{"formula": "ZnLi₂Si", "sg": "P6₃/mmc", "xc": "r²SCAN", "average volume per atom [A^3/atom]": 16, "experiment": "ZnLi2Si (P-3m1): volume = 16.06 Å³/atom (diffraction)"}